Simulation summary

Mg₂O₈V₃ (No. 12) | DFT-PBEsol | heat of formation -2.57 eV per atom
OSe₂Tl₆ (No. 164) | WC (remark: doubtful: it includes the strain energy of another functional's geometry) | heat of formation -0.40 eV per atom
Bi₂S₂Se (No. 160) | HSE06+D3(BJ) | heat of formation -0.46 eV per atom
Cu₂Ni₃Ru (No. 156) | DFT-r2SCAN (remark: doubtful: it includes the strain energy of another functional's geometry) | heat of formation 0.12 eV per atom
Al₂Mn₂Si (No. 164) | MACE-MPA-0 (machine-learned potential) | heat of formation -0.24 eV per atom
Br₄GeLi₂ (No. 139) | SCAN (remark: doubtful: it includes the strain energy of another functional's geometry) | heat of formation -1.14 eV per atom
Fe₂MnSi (No. 221) | DFT-r2SCAN (remark: not the ground state; doubtful) | heat of formation -0.06 eV per atom
AlPt₃ (No. 59) | OFR2 (remark: doubtful: it includes the strain energy of another functional's geometry) | heat of formation -0.56 eV per atom [measured: AlPt3 (P4/mbm): formation enthalpy = -280 kJ/mol, or -0.7255 eV/atom (quoted from the de Boer 1988 and Pretorius 1991 compilations)]
Ir₃O₈Ta (No. 148) | DFT-HSE06 | heat of formation -1.23 eV per atom
AgPt₇ (No. 225) | DFT (LDA) (remark: doubtful: it includes the strain energy of another functional's geometry) | heat of formation 0.03 eV per atom
LaMn₃O₄ (No. 223) | DFT-PBEsol | heat of formation -1.80 eV per atom
GeIr₂Zn (No. 225) | RPA@PBEsol (remark: doubtful: it includes the strain energy of another functional's geometry) | heat of formation -0.18 eV per atom
MgS₂Sc (No. 166) | DFT-r2SCAN | heat of formation -1.84 eV per atom
ZrTi3Pd4In2Sb2 (C2) | r2SCAN+rVV10 (remark: doubtful: it includes the strain energy of another functional's geometry) | heat of formation -0.65 eV per atom
HfTa3C3Si (R3m) | DFT (LDA) (remark: doubtful: it includes the strain energy of another functional's geometry) | heat of formation -0.69 eV per atom
Ge₂O₈SnZr (No. 111) | DFT-HSE06 (remark: doubtful: it includes the strain energy of another functional's geometry) | heat of formation -1.91 eV per atom
AgBiS2 (R3m) | DFT-HSE06 | heat of formation -0.17 eV per atom [measured: AgBiS2 (phase not stated): formation enthalpy = -118.6 kJ/mol, or -0.3073 eV/atom (298 K, EMF)]
As₄Ga₄SZn (No. 160) | DFT-PBEsol | heat of formation -0.39 eV per atom
GePdU (No. 189) | DFT-HSE06 (remark: doubtful: it includes the strain energy of another functional's geometry) | heat of formation -0.77 eV per atom
FeTe₆Ti₃ (No. 148) | DFT-r2SCAN | heat of formation -0.60 eV per atom
Sn7S5Se2 (C2/m) | MACE-MPA-0 (machine-learned potential) | heat of formation -0.41 eV per atom
Ca2HfTi3Ir4 (C222) | vdW-DF-cx (remark: doubtful: it includes the strain energy of another functional's geometry) | heat of formation -0.65 eV per atom
CeMgP₂Ru₂ (No. 164) | DFT-HSE06 | heat of formation -0.90 eV per atom
Bi₂NiSc (No. 129) | DFT-PBEsol | heat of formation -0.38 eV per atom
As₃GaIn₄P₂ (No. 44) | DFT-r2SCAN | heat of formation -0.09 eV per atom
Cd₂HgSn₂Te₅ (No. 2), P-1 ordering, 56% unlike pairs | DFT-HSE06 (remark: doubtful: it includes the strain energy of another functional's geometry) | heat of formation -0.28 eV per atom
Mo₂STe₃ (No. 6) | r2SCAN+rVV10 | heat of formation -0.46 eV per atom
TaWZr (No. 74) | PET-OMAD-S (machine-learned potential) | heat of formation -0.05 eV per atom
Mn₈TiV₃ (No. 115) | DFT-r2SCAN (remark: doubtful: a missing or small moment may come from starting with too little spin, or none) | heat of formation 0.16 eV per atom
AuCuSn (No. 166) | vdW-DF2 (remark: doubtful: it includes the strain energy of another functional's geometry) | heat of formation 0.28 eV per atom
Ca₂LiO₆Ru (No. 87) | DFT-PBEsol | heat of formation -1.95 eV per atom
Bi₂PY₃ (No. 164) | DFT-HSE06 (remark: doubtful: it includes the strain energy of another functional's geometry) | heat of formation -1.33 eV per atom